Calculated properties

Q: What does MACE-MPA-0+D3(BJ) (machine-learned potential) give for ZrPtS4 (P-1)?
A: The shear modulus (Hill average) is 16.09 GPa, the Young's modulus (Hill average) is 42.52 GPa, the highest zone-centre vibration of the computed cell is 328.9 cm⁻¹, the energy relative to the P2/m order is -33.09 meV/atom and the Poisson's ratio (Hill average) is 0.321.

Task: estimate the rMS-RPBEl result for Ca2Pd2Zn (Immm) ([010], [100] shear strain component = +1.8%).
Answer: density of states within about 0.2 eV of the Fermi level 0.398 states/eV per atom

Q: What does DFT-PBEsol give for Mg2CdH6 (Fm-3m)?
A: The density of states within about 0.2 eV of the Fermi level is 0.115 states/eV per atom.

Q: What does DFT-r2SCAN give for Hf4PtPd (P4/mmm) (+1.5% (001) biaxial strain, out-of-plane dimension fixed)?
A: The density of states within about 0.2 eV of the Fermi level is 0.550 states/eV per atom and the mean in-plane stress, positive in tension is 5.078 GPa.

As measured, unstrained U3Si (I4/mcm) has a volume of 19.77 Å³/atom (diffraction).
Task: estimate the PET-OMat-S (machine-learned potential) result for U3Si (I4/mcm) (+2.4% biaxial strain in the (100) plane).
Answer: volume 19.7 Å³/atom

Q: What does DFT-PBEsol give for Cd3Zn3S4Se2 (C2/m) (using the Cd3Sn3S4Se2 cell parameters) (remark: doubtful: the gap is so narrow that the bands may be inverted)?
A: The mean electron effective mass is 0.11 m_e.

Task: estimate the DFT-r2SCAN result for ordered In0.5Ga0.5P (P3m1) (under biaxial strain of +3% in the (0001) plane).
Answer: hole mass (harmonic mean over directions) 0.234 m_e, energy relative to the unstrained cell 19.67 meV/atom and mean in-plane stress, positive in tension 4.458 GPa

Task: estimate the SevenNet-0 (machine-learned potential) result for Ca5Au4Pb (P4/mmm).
Answer: shear modulus (Hill average) 13.02 GPa, Young's modulus (Hill average) 35.37 GPa, elastic constant C11 58.23 GPa, elastic constant C12 33.84 GPa, elastic constant C13 34.75 GPa and elastic constant C33 51.13 GPa

Q: What does SevenNet-0 (machine-learned potential) give for La4SiO8 (C2/m) (remark: without LO-TO splitting)?
A: The highest zone-center phonon frequency is 936 cm-1.

Q: What does DFT-PBEsol give for MgFeIr (Imma) (spins up-down-up-down)?
A: The calculated band gap is 0.00 eV.

Q: What does DFT (LDA) give for VNiGe (Pnma)?
A: The calculated band gap is 0.00 eV.

Q: What does EAM (force field) give for AgNiCuAl (Pmmm) (remark: doubtful: it relaxed to a cell whose proportions differ from the given one's by over 8%)?
A: The shear modulus (Hill average) is 35.50 GPa, the Young's modulus (Hill average) is 96.88 GPa, the Poisson's ratio (Hill average) is 0.365, the longitudinal speed of sound in a polycrystal is 4.770 km/s, the transverse speed of sound in a polycrystal is 2.201 km/s and the elastic Debye temperature is 302.3 K.

Q: What does PBEsol+SOC give for Rh3PtCu4 (P2/m)?
A: The density of states within about 0.2 eV of the Fermi level is 0.923 states/eV per atom.

Q: What does PET-OMat-S (machine-learned potential) give for Ag3CuAl4 (Pmmm)?
A: The volume is 16.0 Å³/atom.

Q: What does optB88-vdW give for TiAlO3 (Pnma)?
A: The density of states within about 0.4 eV of the Fermi level is 0.411 states/eV per atom, the spin polarisation near the Fermi level is 96.95 % and the largest spin moment on one atom is 0.916 μB.

Task: estimate the PBEsol+DMFT result for Fe2Pd2Ni5 (C2/m) (under biaxial strain of +3% in the (010) plane).
Answer: calculated band gap 0.00 eV